Computed values

Crystal  Space group  System  Functional  Remark  Result  experiment
Ca2MgH4P2O10  P-1  +2% biaxial strain in the (001) plane  vdW-DF-C09  -  CBM effective mass 0.46 mₑ  -
Mn3AuZn2  Cmmm  +0.8% uniaxial strain along [001]  WC  -  magnetic moment per atom 1.61 μB per atom  -
SrMgTe4  P21/c  -  PBE  -  average volume per atom 35.0 Å3/atom  -
TiMoCo2  Fm-3m  -  PBE  -  electronic DOS in a window of about ±0.2 eV centered on the Fermi energy 0.739 states/eV per atom; mean carrier speed at the Fermi energy 3.137 10⁵ m/s; spin polarization ratio near the Fermi energy 43.08 %; Voigt–Reuss–Hill shear modulus 69.18 GPa; Young's modulus E in the Hill approximation 185.8 GPa; C11 258.2 GPa  -
zinc silicon nitride  R3m  -  LDA  -  frequency of the lowest Γ-point optical mode (negative values denote imaginary frequencies) 167.9 cm⁻¹  -
ε-LiV2O5  -  -  HSE03  -  magnetic moment per atom 0.12 μB per atom  -
BaPbHf2O6  P4/mmm  -  PBEsol  -  average volume per atom 14.1 Å3/atom  -
cerium hexaboride  Pm-3m  uniaxial ε_[111] = +1%, ε_⊥ = 0  LDA  -  magnetic moment per atom 0.10 μB per atom  -
TaMoSe4  P-6m2  -1.2% (0001) biaxial strain  rev-vdW-DF2  -  relative change in the (0001) interplanar spacing 0.498 %  -
InAlSb2  P-4m2  -  r2SCAN+D3(BJ)  doubtful: it includes the strain energy of another functional's geometry  energy per atom referenced to the F-43m structure -6.29 meV atom⁻¹  -
CoNi2Cl6  -  isolated sheet  PBEsol  -  heat of formation -0.64 eV/atom  -
Ti2Pd3AlCl2  I-4m2  -  optB88-vdW  -  electronic DOS in a window of about ±0.2 eV centered on the Fermi energy 0.634 states/eV per atom  -
TaCu  R-3m  under biaxial strain of +2.25% in the (0001) plane, other dimensions fixed  PBE  -  electronic DOS in a window of about ±0.2 eV centered on the Fermi energy 0.756 states/eV per atom; mean carrier speed at the Fermi energy 5.198 10⁵ m/s  -
IGZO  R3m  +2% (0001) biaxial strain  PBEsol  -  theoretical E_g (direct) 1.131 eV  unstrained InGaZnO4 (R-3m): band gap = 3.5 eV (single crystal)
rock-salt tantalum carbide  Fm-3m  -1% (001) biaxial strain  PET-OMat-S (machine-learned potential)  -  E_strained − E_unstrained 5.453 meV atom⁻¹; half-trace of the in-plane stress tensor (compression negative) -8.003 GPa  -
monoclinic HfO2  P21/c  -  MACE-MPA-0+D3(BJ) (machine-learned potential)  -  average volume per atom 11.6 Å3/atom  volume = 11.53 Å³/atom (diffraction)
V5Sb3P  P63/mcm  -  PBE  -  largest local magnetic moment (spin contribution) 0.640 μ_B  -
HfPtS4  P2/m  +1.6% [001] uniaxial strain  LDA  doubtful  harmonic average of the effective mass of holes over crystal directions 0.615 mₑ  -
ScInN2  P3m1  -  MACE-MPA-0 (machine-learned potential)  -  frequency of the lowest Γ-point optical mode (negative values denote imaginary frequencies) 79.19 cm⁻¹  -
CoSnS3  R3c  spins alternating (0001) planes  LDA  -  electronic DOS in a window of about ±0.2 eV centered on the Fermi energy 0.536 states/eV per atom; largest local magnetic moment (spin contribution) 0.000 μ_B  -
TiMoN  P3m1  -  PBEsol  -  Debye temperature from elastic wave velocities 619.7 K  -
Cu3SiTe  Pmmm  -  PBE  -  electronic DOS in a window of about ±0.2 eV centered on the Fermi energy 0.464 states/eV per atom  -
Zr5C2N3  R-3m  -  LDA  -  heat of formation -1.75 eV/atom  -
ZB indium phosphide  -  -  RPBE  -  B_0 54 GPa  bulk modulus = 71 GPa (from measured elastic constants)